{"formula": "tetragonal Sr2ZrTiO6", "sg": "P4/mmm, tetragonal", "xc": "PBE0", "calculated E_g (direct) [eV]": 4.777}
{"formula": "monoclinic NbSiC2", "sg": "Pm, monoclinic", "case": "(001) in-plane biaxial strain of +3.6%", "xc": "PW91", "remark": "doubtful: the average over energy may be far from the value at the Fermi level itself, and can even change the other way", "average DOS within approximately ±0.4 eV of the Fermi level [states/eV per atom]": 0.340}
{"formula": "hexagonal Ni3Fe", "sg": "P-6m2, hexagonal", "xc": "DFT-PBE", "cell volume per atom [Å^3/atom]": 11.1, "expt.": "Ni3Fe (Pm-3m): volume 11.14 Å³/atom (diffraction)"}
{"formula": "trigonal Sc2CS", "sg": "P3m1, trigonal", "xc": "GW (G₀W₀@PBE)", "calculated band gap [eV]": 2.11}
{"formula": "triclinic GaSiGe2", "sg": "P1, triclinic", "case": "P1-ordered, unlike-pair fraction 62%", "xc": "DFT (LDA)", "formation enthalpy [eV atom⁻¹]": 0.17}
{"formula": "orthorhombic CoWP", "sg": "Pnma, orthorhombic", "xc": "DFT-r2SCAN", "lattice constant a [Å]": 5.756, "unit-cell edge length b [Å]": 3.730, "cell length c [Å]": 6.685, "theoretical density [g/cm³]": 12.67, "average nearest-neighbour interatomic distance [Å]": 2.231, "minimum distance from Co to its nearest neighbors [Å]": 2.167}
{"formula": "cubic cadmium thiogallate (CdGa2S4)", "sg": "Fd-3m, cubic", "case": "uniaxial strain ∥ [001]: +2.4%", "xc": "AM05", "calculated band gap [eV]": 1.34, "expt.": "unstrained CdGa2S4 (I-4): band gap 3.44 eV (single crystal, photoelectric measurements)"}
{"formula": "tetragonal Fe2Pt3Ni3", "sg": "P4mm, tetragonal", "xc": "SevenNet-l3i5 (machine-learned potential)", "formation enthalpy [eV atom⁻¹]": -0.13}
{"formula": "hexagonal CaY2SnS6", "sg": "P-6m2, hexagonal", "xc": "PW91", "remark": "doubtful: the gap is so narrow that the bands may be crossed or inverted", "calculated E_g (direct) [eV]": 0.100}
{"formula": "orthorhombic WTi3O8", "sg": "C222, orthorhombic", "xc": "PW91", "calculated band gap [eV]": 0.00}
{"formula": "NiPS3", "sg": "C2/m", "case": "+1% biaxial strain in the (001) plane, other dimensions held", "xc": "PBE+D3(BJ)", "magnetic moment [Bohr magnetons per atom]": 0.00}
{"formula": "zinc-blende silicon carbide", "case": "uniaxial strain ∥ [001]: -0.5%", "xc": "SCAN", "cell volume per atom [Å^3/atom]": 10.3, "expt.": "unstrained SiC (F-43m): volume 10.35 Å³/atom (diffraction)"}
{"formula": "orthorhombic MgAl2", "sg": "Cmcm, orthorhombic", "xc": "WC", "average DOS within approximately ±0.2 eV of the Fermi level [states/eV per atom]": 0.407}
{"formula": "Cs2MnTe2", "sg": "Ibam", "xc": "MACE-MPA-0 (machine-learned potential)", "cell volume per atom [Å^3/atom]": 44.9, "expt.": "volume 43.20 Å³/atom (diffraction)"}
{"formula": "rhombohedral CdSn3S2Se2", "sg": "R-3m, rhombohedral", "xc": "PET-OMAD-S (machine-learned potential)", "cell volume per atom [Å^3/atom]": 23.9}
{"formula": "rhombohedral PdAl", "sg": "R-3m, rhombohedral", "xc": "DFT-PBEsol", "elastic tensor component C13 [GPa]": 107.3, "elastic tensor component C33 [GPa]": 335.7, "elastic tensor component C44 [GPa]": 59.08, "ν_VRH": 0.336, "polycrystalline longitudinal sound velocity [km s⁻¹]": 5.549, "transverse elastic wave velocity in the polycrystal [km s⁻¹]": 2.758}